## Ge6S2SeTe3 (C2/m)
r2SCAN0 results
remark: doubtful
calculated band gap: 1.1 eV

## Hf4NiPd7Zn4 (P-43m)
r2SCAN+rVV10 results
calculated band gap: 0.0 eV

## Zn5Ir6Al (Immm), +2% uniaxial strain along [100], other dimensions held
vdW-DF results
calculated band gap: 0.0 eV

## AgCrP2S6 (P2/c), under uniaxial strain of -1.2% in the [001] direction
r2SCAN+rVV10 results
remark: not the ground state
calculated band gap: 1.2 eV
experiment: unstrained AgCrP2S6 (P2/c): optical gap = 1.32 eV (300 K, absorption onset from transmission and reflection)